Simulation summary

* 1T-NbS2 [P-3m1], Si substituting for S, 5.56% Si: r²SCAN+D3(BJ) unit-cell edge length a 3.370 Å, cell parameter along the c axis 5.780 Å, mean dopant–neighbour distance over the 3 closest atoms 2.564 Å, atomic volume change ΔΩ/Ω0 -1.708 %
* MnCoO4 [C2/m], Fe substituting for Mn, 1 in 6: r²SCAN+D3(BJ) (remark: doubtful) unit-cell edge length a 10.09 Å, b lattice parameter 2.823 Å, cell parameter along the c axis 4.865 Å, mean dopant–neighbour distance over the 6 closest atoms 1.856 Å, atomic volume change ΔΩ/Ω0 -1.250 %
* YSc2Pd4Zn [No. 166], lithium substituting for zinc (Li_Zn), 1/4 substitution: DFT-r2SCAN unit-cell edge length a 4.598 Å, cell parameter along the c axis 23.55 Å, mean dopant–neighbour distance over the 14 closest atoms 2.947 Å, atomic volume change ΔΩ/Ω0 -0.110 %
* Co7Cu [No. 225], zinc substituting for copper (Zn_Cu), 1/4 substitution: DFT-PBEsol unit-cell edge length a 6.962 Å, mean dopant–neighbour distance over the 12 closest atoms 2.480 Å, atomic volume change ΔΩ/Ω0 0.307 %
* beta-NbPt3, manganese substituting for platinum (Mn_Pt) (site 1 of 4), Mn doping level: 8.33%: DFT-r2SCAN unit-cell edge length a 4.879 Å, b lattice parameter 5.563 Å, cell parameter along the c axis 9.344 Å, mean dopant–neighbour distance over the 12 closest atoms 2.794 Å, atomic volume change ΔΩ/Ω0 -0.200 %
* Sc6Zr2Ag, thin (10-10)-oriented layer, roughly 15 angstroms thick, using the ordered phase's crystallographic axes: DFT-PBEsol unit-cell edge length a 3.267 Å, b lattice parameter 8.408 Å, mean distance to the closest neighbouring atom 2.927 Å, thickness t measured between outermost atomic centres 12.74 Å
* Mo3VSe7Te [No. 156], arsenic substituting for selenium (As_Se) (site 4 of 7), 1/21 substitution: r²SCAN+D3(BJ) unit-cell edge length a 3.345 Å, cell parameter along the c axis 25.72 Å, mean dopant–neighbour distance over the 3 closest atoms 2.478 Å, atomic volume change ΔΩ/Ω0 -0.987 %
* CsCaMnCl6 [C2], Se substituting for Cl (site 1 of 3), 1 in 18: DFT-r2SCAN unit-cell edge length a 6.783 Å, b lattice parameter 11.40 Å, cell parameter along the c axis 7.676 Å, mean separation between the doped site and its nearest neighbour (NN) 2.368 Å, atomic volume change ΔΩ/Ω0 -1.708 %
* MnCo2Sn [Fm-3m], Cr substituting for Mn, 1 in 8: DFT-PBEsol unit-cell edge length a 5.901 Å, mean dopant–neighbour distance over the 8 closest atoms 2.551 Å, atomic volume change ΔΩ/Ω0 0.052 %
* MgCu2SnTe4 [No. 111], cadmium substituting for copper (Cd_Cu), Cd doping level: 12.5%: DFT-r2SCAN unit-cell edge length a 6.269 Å, cell parameter along the c axis 6.263 Å, mean dopant–neighbour distance over the 4 closest atoms 2.832 Å, atomic volume change ΔΩ/Ω0 2.649 %
* zinc orthosilicate-II, beryllium substituting for silicon (Be_Si), 1/6 substitution: DFT-HSE06 unit-cell edge length a 6.991 Å, cell parameter along the c axis 6.518 Å, mean dopant–neighbour distance over the 4 closest atoms 1.611 Å, atomic volume change ΔΩ/Ω0 -0.402 %
* AgInSnTe4 [No. 82], lead substituting for tin (Pb_Sn), 1/5 substitution: DFT-r2SCAN unit-cell edge length a 6.321 Å, cell parameter along the c axis 12.39 Å, mean dopant–neighbour distance over the 4 closest atoms 2.894 Å, atomic volume change ΔΩ/Ω0 0.402 %
* MoIr5 [No. 38]: DFT-r2SCAN unit-cell edge length a 4.388 Å, b lattice parameter 8.270 Å, cell parameter along the c axis 4.774 Å, volumetric mass density 20.26 g/cm^3, mean distance to the closest neighbouring atom 2.707 Å, average distance between Mo and its 12 nearest neighbours 2.739 Å
* Cd7ZnSe8 [No. 8], chlorine substituting for selenium (Cl_Se) (site 1 of 8), 1/16 substitution: DFT-r2SCAN unit-cell edge length a 29.12 Å, b lattice parameter 4.301 Å, cell parameter along the c axis 7.507 Å, mean dopant–neighbour distance over the 4 closest atoms 2.775 Å, atomic volume change ΔΩ/Ω0 1.287 %
* Yb2SnGe2 [No. 127]: DFT-r2SCAN unit-cell edge length a 7.349 Å, cell parameter along the c axis 4.283 Å [lab value: a = 7.403, c = 4.353 Å (single crystal, single-crystal XRD)]
* ZrSeTe, 2D sheet: DFT-r2SCAN unit-cell edge length a 3.926 Å, b lattice parameter 6.784 Å, thickness t measured between outermost atomic centres 3.602 Å
* ZrPdNiSn [No. 216]: DFT-r2SCAN unit-cell edge length a 6.446 Å, volumetric mass density 9.303 g/cm^3, mean distance to the closest neighbouring atom 2.791 Å, shortest interatomic contact 2.791 Å
* Ba2In3Ga4Sn [No. 21]: DFT-r2SCAN unit-cell edge length a 6.893 Å, b lattice parameter 6.904 Å, cell parameter along the c axis 11.16 Å
* La4Au3Ag [No. 6]: DFT-r2SCAN unit-cell edge length a 5.938 Å, b lattice parameter 4.895 Å, cell parameter along the c axis 7.665 Å
* Hf4InN3 [P63/mmc], P substituting for N (site 2 of 2), 1 in 18: DFT-r2SCAN unit-cell edge length a 3.235 Å, cell parameter along the c axis 25.42 Å, mean dopant–neighbour distance over the 6 closest atoms 2.401 Å, atomic volume change ΔΩ/Ω0 1.884 %
* AlB3PSb2As [No. 6]: DFT-r2SCAN unit-cell edge length a 6.039 Å, b lattice parameter 3.638 Å, cell parameter along the c axis 6.448 Å, volumetric mass density 4.792 g/cm^3, mean distance to the closest neighbouring atom 2.154 Å, average distance between As and its 4 nearest neighbours 2.208 Å
* Cd4Zn2S5Se [No. 156], gold substituting for cadmium (Au_Cd) (site 1 of 4), 1/12 substitution: DFT-r2SCAN unit-cell edge length a 4.031 Å, cell parameter along the c axis 20.25 Å, mean dopant–neighbour distance over the 4 closest atoms 2.532 Å, atomic volume change ΔΩ/Ω0 -0.845 %
* ScAl4N5 [No. 8]: DFT-r2SCAN unit-cell edge length a 10.49 Å, b lattice parameter 3.151 Å, cell parameter along the c axis 7.769 Å
* RuCd2C6N6 [No. 162], gallium substituting for cadmium (Ga_Cd), 1/6 substitution: DFT-HSE06 unit-cell edge length a 6.349 Å, cell parameter along the c axis 6.582 Å, mean dopant–neighbour distance over the 6 closest atoms 2.235 Å, atomic volume change ΔΩ/Ω0 -1.760 %
* La2Pd4GaAl3 [No. 21], potassium substituting for lanthanum (K_La), 1/6 substitution: DFT-r2SCAN unit-cell edge length a 6.315 Å, b lattice parameter 6.274 Å, cell parameter along the c axis 9.976 Å, mean dopant–neighbour distance over the 18 closest atoms 3.420 Å, atomic volume change ΔΩ/Ω0 0.366 %
* BeZn4S3Te2 [No. 160]: DFT-HSE06 unit-cell edge length a 3.971 Å, cell parameter along the c axis 48.95 Å, volumetric mass density 4.635 g/cm^3, mean distance to the closest neighbouring atom 2.394 Å, shortest interatomic contact 2.324 Å
* Sc2Pt5Ge [No. 55], gold substituting for platinum (Au_Pt) (site 2 of 3), Au doping level: 5%: DFT-r2SCAN unit-cell edge length a 5.677 Å, b lattice parameter 11.49 Å, cell parameter along the c axis 3.986 Å, mean dopant–neighbour distance over the 12 closest atoms 2.921 Å, atomic volume change ΔΩ/Ω0 1.526 %
* Sc4AsS4 [No. 87], germanium substituting for arsenic (Ge_As), 1/4 substitution: DFT-r2SCAN unit-cell edge length a 8.366 Å, cell parameter along the c axis 5.221 Å, mean dopant–neighbour distance over the 4 closest atoms 2.626 Å, atomic volume change ΔΩ/Ω0 0.313 %
* TiMo5Al2 [No. 115], silicon substituting for aluminum (Si_Al), 1/8 substitution: DFT-r2SCAN unit-cell edge length a 4.967 Å, cell parameter along the c axis 4.916 Å, mean dopant–neighbour distance over the 12 closest atoms 2.747 Å, atomic volume change ΔΩ/Ω0 -0.588 %
* ZrCu7Al5 [Cm], Cd substituting for Al (next to 5 Al, 8 Cu and 1 Zr), 1 in 10: DFT-r2SCAN unit-cell edge length a 9.862 Å, b lattice parameter 8.541 Å, cell parameter along the c axis 4.885 Å, mean dopant–neighbour distance over the 14 closest atoms 2.832 Å, atomic volume change ΔΩ/Ω0 1.451 %
* In3Te4 [No. 166], arsenic substituting for indium (As_In) (site 1 of 2), 1/12 substitution: r²SCAN+rVV10 unit-cell edge length a 4.268 Å, cell parameter along the c axis 40.82 Å, mean dopant–neighbour distance over the 6 closest atoms 2.950 Å, atomic volume change ΔΩ/Ω0 -0.776 %
* Zr5Ga4 [P63/mcm]: DFT-r2SCAN unit-cell edge length a 8.386 Å, cell parameter along the c axis 5.740 Å [lab value: a = 8.35, c = 5.757 Å (Ti5Ga4 type)]